Calculated properties

* chalcopyrite MgSiN2 (I-42d), +1% uniaxial strain along [110]: PBEsol unit-cell parameter a 4.635 Å, lattice constant c 7.919 Å, density ρ 3.139 g/cm³, average nearest-neighbour interatomic distance 1.841 Å, shortest Mg–X distance (X in the first shell) 2.099 Å, longest center-to-vertex distance in the Mg coordination polyhedron 2.104 Å; vs experiment: unstrained MgSiN2 (Pna21): density 3140 kg/m³ (ceramic, 300 K)
* In<sub>4</sub>SSe<sub>2</sub>Te (P3m1), uniaxial strain ε = -3.6% along [1-100]: PBE+D3(BJ) unit-cell parameter a 3.975 Å, lattice constant c 16.77 Å, density ρ 5.490 g/cm³, average nearest-neighbour interatomic distance 2.660 Å, shortest S–X distance (X in the first shell) 2.557 Å, longest center-to-vertex distance in the S coordination polyhedron 2.584 Å
* Mo2Re2SSe7 (P3m1), at 2 GPa: r2SCAN+D3(BJ) unit-cell parameter a 3.258 Å, lattice constant c 25.00 Å, density ρ 8.304 g/cm³, average nearest-neighbour interatomic distance 2.493 Å, shortest Re–X distance (X in the first shell) 2.494 Å, longest center-to-vertex distance in the Re coordination polyhedron 2.522 Å
* GdNaSSe (R3m), -3% (0001) biaxial strain: PBEsol unit-cell parameter a 3.933 Å, lattice constant c 20.68 Å, density ρ 5.239 g/cm³, average nearest-neighbour interatomic distance 2.797 Å, shortest Na–X distance (X in the first shell) 2.897 Å, longest center-to-vertex distance in the Na coordination polyhedron 2.950 Å
* Ta2W3CN4 (P-6m2), +2% biaxial strain in the (11-20) plane: r2SCAN unit-cell parameter a 2.955 Å, lattice constant c 14.67 Å, density ρ 14.92 g/cm³, average nearest-neighbour interatomic distance 2.197 Å, shortest Ta–X distance (X in the first shell) 2.225 Å, longest center-to-vertex distance in the Ta coordination polyhedron 2.368 Å
* AlLa<sub>2</sub>NiO<sub>6</sub> (P4/mmm): PBEsol unit-cell parameter a 3.796 Å, lattice constant c 7.517 Å, density ρ 7.043 g/cm³, average nearest-neighbour interatomic distance 2.038 Å, shortest O–X distance (X in the first shell) 1.869 Å, longest center-to-vertex distance in the O coordination polyhedron 1.898 Å
* PdRuZn<sub>2</sub> (Pmm2), +1% (010) biaxial strain: LDA unit-cell parameter a 2.680 Å, unit cell dimension b 4.100 Å, lattice constant c 4.917 Å, density ρ 10.40 g/cm³, average nearest-neighbour interatomic distance 2.587 Å, shortest Pd–X distance (X in the first shell) 2.602 Å
* ZrSiC2 (Cm), at 6 GPa: PBE unit-cell parameter a 26.94 Å, unit cell dimension b 3.213 Å, lattice constant c 5.498 Å, density ρ 5.003 g/cm³, average nearest-neighbour interatomic distance 1.979 Å, shortest Si–X distance (X in the first shell) 1.790 Å
* LiS<sub>2</sub>Sc (R-3m), -2% (0001) biaxial strain: PBEsol unit-cell parameter a 3.573 Å, lattice constant c 18.20 Å, density ρ 2.872 g/cm³, average nearest-neighbour interatomic distance 2.550 Å, shortest Li–X distance (X in the first shell) 2.582 Å, longest center-to-vertex distance in the Li coordination polyhedron 2.582 Å; vs experiment: unstrained LiS2Sc (R-3m): a = 3.687 Å (powder diffraction)
* thallium hexafluorosilicate (Tl<sub>2</sub>SiF<sub>6</sub>) (Fm-3m), -3% (111) biaxial strain: PBEsol unit-cell parameter a 8.359 Å, density ρ 6.285 g/cm³, average nearest-neighbour interatomic distance 1.974 Å, shortest F–X distance (X in the first shell) 1.704 Å, longest center-to-vertex distance in the F coordination polyhedron 1.704 Å, (111) out-of-plane strain 4.022 %; vs experiment: unstrained Tl2SiF6 (Fm-3m): density 5.72 g/cm³; unstrained Tl2SiF6 (J1_1 (K2PtCl6 type), Fm-3m): a = 8.6 Å (diffraction)
* O<sub>4</sub>SiSn (Pc): r2SCAN unit-cell parameter a 5.520 Å, unit cell dimension b 8.013 Å, lattice constant c 4.254 Å, density ρ 3.721 g/cm³, average nearest-neighbour interatomic distance 1.731 Å, ∠(a, c) of the conventional cell 90.93 °
* AlCa<sub>2</sub>MnO<sub>5</sub> (Ima2): PBE+U unit-cell parameter a 14.89 Å, unit cell dimension b 5.593 Å, lattice constant c 5.335 Å; vs experiment: a = 14.953, b = 5.463, c = 5.231 Å (2 K, neutron powder diffraction, on the paper's own axes)